{"formula": "cubic Ca2ScCuO6", "sg": "No. 225", "xc": "r2SCAN", "average volume per atom [Å3/atom]": 11.4}
{"formula": "15R-ZnS", "case": "Bi substitutional on Zn (site 4 of 5), 1 in every 15 substituted", "observed": "undoped ZnS (phase not stated): band gap = 3.68 eV (bulk, approximate value)", "xc": "r²SCAN+rVV10", "calculated largest spacing between adjacent energy levels near the Fermi level [eV]": 1.327, "calculated energy gap between occupied and unoccupied states [eV]": 0.000}
{"formula": "triclinic In5Ga2As7", "sg": "No. 1", "case": "neutral Ga vacancy (site 2 of 2), 28-atom simulation cell", "xc": "TM", "calculated energy gap between occupied and unoccupied states [eV]": 0.000}
{"formula": "tetragonal HfPd2In", "sg": "No. 123", "case": "(110) surface plane, 4.7 Å thick film", "xc": "PET-MAD-S 1.6 (machine-learned potential)", "surface energy σ [J/m2]": 1.20}
{"formula": "Sc6Sn2O", "case": "film with its surfaces parallel to the (0001) planes, roughly 10 angstroms thick, using the ordered phase's crystallographic axes, outermost scandium atoms replaced by gallium", "xc": "HSE12s", "calculated bandgap [eV]": 0.00}
{"formula": "trigonal Ac2S2Te", "sg": "No. 164", "case": "(10-11) surface plane, 11.1 Å thick film", "xc": "rev-vdW-DF2", "calculated bandgap [eV]": 0.83}
{"formula": "monoclinic YZnGeN3", "sg": "No. 9", "case": "neutral Zn vacancy, 36-atom simulation cell", "xc": "r2SCAN", "net magnetic moment of the simulation cell (spin only) [μB]": 2, "maximum site-projected spin moment [μB]": 0.594}
{"formula": "Nb3CoRh2", "sg": "C2/m", "xc": "r2SCAN", "density ρ [g/cm³]": 9.934, "average nearest-neighbor distance [Å]": 2.693, "length of lattice vector a [Å]": 9.600, "unit-cell edge length b [Å]": 5.597, "c [Å]": 7.394, "cell angle beta (conventional cell) [deg]": 113.9}
{"formula": "InGa3N4", "sg": "I-42m", "case": "(100) surface, 6.9 Å film", "observed": "InGa3N4 (alloy, P63mc): band gap = 2.55 eV (film, 105 nm, 295 K, optical transmission)", "xc": "HISS", "calculated smallest valence-to-conduction band gap at the same k-point [eV]": 1.245}
{"formula": "tetragonal La12AgAl3", "sg": "No. 123", "case": "Ge substitutional on Al (site 2 of 2), 1 in every 6 substituted", "xc": "r2SCAN", "density of states within about 0.4 eV of the Fermi energy [states/eV per atom]": 1.175}
{"formula": "Zr4NS", "case": "film with its surfaces parallel to the (110) planes, approximately 8 Å in thickness, {100}-oriented in the parent tetragonal frame, oxygen in place of the outermost sulfur", "xc": "HISS+SOC", "E_vac − E_F [eV]": 3.15}
{"formula": "trigonal Rh2Pt", "sg": "No. 164", "case": "(0001) surface plane, 6.6 Å thick film", "xc": "HSE06", "remark": "doubtful: it includes the strain energy of another functional's geometry", "surface energy σ [J/m2]": 2.57}